Q: What does DFT-r2SCAN give for ThRb<sub>2</sub>Cl<sub>4</sub>IBr (Cm)?
A: The mean atomic volume is 36.4 Å³/atom.

Q: What does DFT-r2SCAN give for Zn<sub>8</sub>SeTe<sub>7</sub> (P3m1) (biaxially strained by -2% in the (10-10) plane)?
A: The mean atomic volume is 27.2 Å³/atom.

Q: What does optB88-vdW give for NbTe<sub>2</sub>Cl<sub>2</sub> (C2/m)?
A: The mean atomic volume is 28.2 Å³/atom.

Task: estimate the GAM result for CuNiRhHf (Pmmm).
Answer: mean atomic volume 14.4 Å³/atom

Q: What does HISS give for AlGa<sub>4</sub>As<sub>3</sub>N<sub>2</sub> (C2) (at 4 GPa)?
A: The mean atomic volume is 16.3 Å³/atom.

Q: What does vdW-DF-cx give for Al<sub>5</sub>Pt (P-3m1)?
A: The mean atomic volume is 16.0 Å³/atom.

Q: What does DFT-PBEsol give for CdZnCaBa (F-43m)?
A: The mean atomic volume is 29.8 Å³/atom.

Q: What does DFT-HSE06 give for Hf4InGeN2 (P-6m2)?
A: The mean atomic volume is 16.0 Å³/atom.

Q: What does r2SCAN-L give for AlMo<sub>2</sub> (I4/mmm)?
A: The mean atomic volume is 15.5 Å³/atom.

Task: estimate the DFT-HSE06 result for YScF6 (Fm-3m).
Answer: mean atomic volume 18.5 Å³/atom

Task: estimate the PET-MAD-S 1.6 (machine-learned potential) result for CuRu<sub>2</sub>Mo<sub>3</sub> (P4/mmm).
Answer: mean atomic volume 14.3 Å³/atom

Task: estimate the DFT (LDA) result for alpha-silver gallium oxide (R-3m) (uniaxial [0001] strain of -1%).
Answer: mean atomic volume 11.7 Å³/atom
Experimentally, unstrained AgGaO2 (Pna21) has a volume of 13.59 Å³/atom (293 K, diffraction).